Simulation summary

## LaYAl₂O₆ (R32, No. 155), -1.6% biaxial strain parallel to (0001)
HSE06@PBE results
computed smallest valence-to-conduction band gap at the same k-point: 6.600 eV

## Ba2ZrTiO6 (P4/mmm), +2.4% biaxial strain in the (001) plane, other dimensions held
HSE06 results
computed smallest valence-to-conduction band gap at the same k-point: 3.723 eV

## Cd₃BeS₃Se (R3m, No. 160), under +3% shear between [11̄00] and [112̄0]
HSE06@PBE results
computed smallest valence-to-conduction band gap at the same k-point: 2.349 eV

## stishovite (SiO₂), -1.2% [110] uniaxial strain
LDA results
computed smallest valence-to-conduction band gap at the same k-point: 6.084 eV
measured: unstrained SiO2 (P42/mnm): optical gap = 8.75 eV (single crystal, 290 K, optical absorption threshold)

## ZnGeO3 (R3c), on the lattice of ZnSnO3
HSE06@PBE results
computed smallest valence-to-conduction band gap at the same k-point: 1.792 eV

## RbO4I (F-43m), at 1.5 GPa
PBE0 results
computed smallest valence-to-conduction band gap at the same k-point: 4.485 eV

## ScAlN₂ (P3m1, No. 156)
HSE06 results
computed smallest valence-to-conduction band gap at the same k-point: 4.517 eV

## Cd₂SSe (P3m1, No. 156)
HSE03 results
computed smallest valence-to-conduction band gap at the same k-point: 1.444 eV

## K₂SbNbO₆ (Pmm2, No. 25), -1% biaxial strain parallel to (100)
PBEsol results
computed smallest valence-to-conduction band gap at the same k-point: 1.666 eV

## GeSiO₄ (P4̄2₁m, No. 113), +2.4% biaxial strain parallel to (001)
revPBE results
computed smallest valence-to-conduction band gap at the same k-point: 2.658 eV

## zinc-blende GaP
GW (G0W0 from PBE) results
computed smallest valence-to-conduction band gap at the same k-point: 2.668 eV
measured: smallest direct gap = 2.78 eV (zincblende, 300 K)

## Ti2Si3C5 (P3m1), +0.5% uniaxial strain along [0001]
HSE06 results
computed smallest valence-to-conduction band gap at the same k-point: 2.067 eV

## BiAlO₃ (R3̄c, No. 167)
PBE results
computed smallest valence-to-conduction band gap at the same k-point: 2.740 eV

## Cs₃LuBr₆ (Fm3̄m, No. 225), 0.5 GPa
PBE0@PBE results
computed smallest valence-to-conduction band gap at the same k-point: 6.037 eV

## Ge₃N₄ (P6₃/m, No. 176), 20 GPa
HSE06@PBE results
computed smallest valence-to-conduction band gap at the same k-point: 4.620 eV

## GaAl₃O₆ (Cm, No. 8), uniaxial [001] strain of +1.6%, laterally clamped
HSE06@PBE results
computed smallest valence-to-conduction band gap at the same k-point: 5.825 eV
measured: GaAl3O6 (alloy, R-3c): band gap = 7.88 eV (film, XPS energy-loss onset)

## Zn4TeSSe2 (P3m1), +2% biaxial strain in the (0001) plane
HSE06@PBE results
computed smallest valence-to-conduction band gap at the same k-point: 1.258 eV

## ZrSi₃O₈ (C2/m, No. 12)
PBE results
computed smallest valence-to-conduction band gap at the same k-point: 3.014 eV

## Pb₃ZnS₂Se₂ (P3m1, No. 156)
LDA results
computed smallest valence-to-conduction band gap at the same k-point: 1.356 eV

## wurtzite AlN (P6₃mc, No. 186)
PBE results
computed smallest valence-to-conduction band gap at the same k-point: 4.053 eV
measured: band gap = 6.2 eV (2H, 300 K)

## MgZnSe2 (P63mc), +3.6% biaxial strain in the (0001) plane, other dimensions held
PBE0@PBE results
computed smallest valence-to-conduction band gap at the same k-point: 3.124 eV

## WMoSTe₃ (P3m1, No. 156), -2% [11̄00] uniaxial strain
HSE06@PBE results
computed smallest valence-to-conduction band gap at the same k-point: 1.199 eV

## Pb₂CdS₂Se (P3m1, No. 156)
PBE+U results
computed smallest valence-to-conduction band gap at the same k-point: 0.706 eV

## tetragonal BaTiO₃
HSE06 results
computed smallest valence-to-conduction band gap at the same k-point: 3.740 eV
measured: smallest direct gap = 3.05 eV (tetragonal, single crystal, 298 K, from k^2 extrapolation, optical absorption edge)

## 3C-SiC (F-43m), +3% uniaxial strain along [110]
GW (G0W0 from PBE) results
computed smallest valence-to-conduction band gap at the same k-point: 5.337 eV
measured: unstrained SiC (cubic, F-43m): smallest direct gap = 6.0 eV (300 K)

## rhombohedral SbI3 (R-3)
HSE06@PBE results
computed smallest valence-to-conduction band gap at the same k-point: 2.577 eV
measured: band gap = 2.3 eV

## AlB₅As₆ (Pm, No. 6), +3% biaxial strain parallel to (100)
HSE06@PBE results
computed smallest valence-to-conduction band gap at the same k-point: 1.416 eV

## Cs₂Pb₂Cl₅Br (Cmmm, No. 65)
PW91 results
computed smallest valence-to-conduction band gap at the same k-point: 1.991 eV

## Mg2SnSiN4 (C2)
HSE06@PBE results
computed smallest valence-to-conduction band gap at the same k-point: 3.547 eV

## sinoite (Si₂N₂O), +1.5% biaxial strain parallel to (010)
r2SCAN results
computed smallest valence-to-conduction band gap at the same k-point: 5.167 eV

## α-NaN₃, 4.5 GPa
HSE06@PBE results
computed smallest valence-to-conduction band gap at the same k-point: 6.003 eV

## rock-salt PbTe (Fm-3m), at 6 GPa
RPBE results
computed smallest valence-to-conduction band gap at the same k-point: 0.647 eV
measured: PbTe (rocksalt, Fm-3m) at ambient pressure: smallest direct gap = 0.32 eV (300 K)